Simulation summary

TaNi₆Cd (P4/mmm, no. 123), -3% biaxial strain in the (001) plane by DFT (LDA) => DOS near EF (about ±0.2 eV) 0.639 states/eV per atom, energy difference ΔE with respect to the unstrained lattice 20.93 meV per atom, average in-plane normal stress (+ tensile, − compressive) -10.25 GPa
MgScAlTe₄ (I4̄, no. 82), +0.5% uniaxial strain along [110] by GLLB-SC (remark: doubtful) => hole effective mass (harmonic mean over directions) 1.035 m_0
ZrPtS₄ (P2/m, no. 10), -1% uniaxial strain along [001] by TASK => effective mass of electrons 0.49 m_0
RuNiF₆ (R3̄, no. 148) by DFT (PBEsol) => average volume per atom 12.0 A^3/atom
Mg₂GeO₄ (Fd3̄m, no. 227) by rigid-ion Morse (force field) => average volume per atom 10.4 A^3/atom [experiment: volume 10.01 Å³/atom (diffraction)]
Sc₂IrCu (Fm3̄m, no. 225) by RPA@r²SCAN => enthalpy of formation -0.70 eV atom⁻¹
Mg₂SnZnSe₄ (C2/m, no. 12) by evGW0@r²SCAN => computed band gap 0.65 eV
Mn2Co3Ga (P-3m1) by DFT (PBEsol) => average volume per atom 11.1 A^3/atom
TaSi (Cmmm) by PET-OMat-S (machine-learned potential) => average volume per atom 15.9 A^3/atom
PtMo₂Si₂ (C2/m, no. 12) by PET-OMat-S (machine-learned potential) => bulk modulus B 207 GPa
Ta3AsS6 (P21/m) by rev-vdW-DF2 => ρ_calc 7.214 g/cm^3, ⟨dNN⟩ 2.450 Å, cell parameter a 10.93 Å, lattice constant b 3.433 Å, cell parameter along the c axis 11.16 Å, β (conventional cell) 117.1 °
Pt₅AgP (P4/mmm, no. 123) by AM05 => enthalpy of formation -0.21 eV atom⁻¹